Calculated properties

Q: What does r2SCAN give for Mg4Mo2N (No. 139)?
A: The formation energy per atom is 0.35 eV per atom.

Task: estimate the PBEsol result for LiMnBi (P4/nmm) (remark: not the ground state).
Answer: net magnetic moment μ 1.40 μ_B/atom

Q: What does HSE06 give for ordered Ba0.25Ca0.75MgBiH (No. 107)?
A: The calculated minimum vertical band gap is 0.585 eV.

Task: estimate the HSE06+D3 result for hcp Ar (No. 194) (remark: doubtful: two programs disagree under rVV10).
Answer: volume 42.5 A^3/atom

Task: estimate the mBEEF result for InAlPSb (P-4m2).
Answer: formation energy per atom -0.31 eV per atom

Task: estimate the SCAN result for CaAl2 (No. 166) (in the unit cell of CaSn2).
Answer: DOS within ~0.2 eV of EF 0.935 states/eV per atom and average band velocity magnitude at EF 4.272 10⁵ m/s

Experiment gives CrB2 (P6/mmm) a bulk modulus of 230 GPa (powder, high-pressure X-ray diffraction).
Q: What does HSE06 give for AlB2-type CrB2 (P6/mmm)?
A: The bulk modulus B is 227 GPa.

Task: estimate the PBEsol result for V7Mo2 (No. 12) (+0.75% biaxial strain parallel to (100)).
Answer: DOS within ~0.2 eV of EF 1.337 states/eV per atom, energy difference ΔE with respect to the unstrained lattice 1.463 meV/atom and mean in-plane stress σ∥ (positive = tensile) 2.493 GPa

Q: What does TPSS give for Ir2PtAl3 (No. 123)?
A: The volume is 14.0 A^3/atom.

Task: estimate the LDA result for NiIn5 (No. 140) (+1.5% biaxial strain parallel to (001)).
Answer: DOS within ~0.4 eV of EF 0.361 states/eV per atom

Q: What does r2SCAN-L give for Ag3Cd2SbO6 (No. 12) (remark: doubtful)?
A: The reciprocal of the direction-averaged inverse hole effective mass is 3.223 m0.

Q: What does G0W0+BSE give for POCl3 (No. 31)?
A: The median optical transition energy is 13.33 eV.

Experimentally, ScP (Fm-3m) has a density of 3.365 g/cm³ (NaCl type, powder, x-ray density) and a = 5.309 Å (NaCl type, 298 K).
Q: What does PBEsol give for rock-salt ScP (Fm-3m)?
A: The mass density is 3.487 g/cm^3, the mean nearest-neighbour distance is 2.625 Å, the lattice parameter a is 5.249 Å and the average distance from the Sc site to its 6 nearest neighbors is 2.625 Å.

Task: estimate the PET-OMat-S (machine-learned potential) result for Fe5In2Si (No. 69) (remark: not the ground state).
Answer: bulk modulus B 116 GPa

Task: estimate the PBEsol result for Ta2Ru (No. 12) (uniaxial [100] strain of -1.2%).
Answer: DOS within ~0.2 eV of EF 0.706 states/eV per atom, energy difference ΔE with respect to the unstrained lattice 1.535 meV/atom and longitudinal stress in uniaxial tension (+) or compression (−) -2.511 GPa

Task: estimate the evGW@r2SCAN result for C4H11NO2Se (No. 31).
Answer: calculated band-gap energy 8.08 eV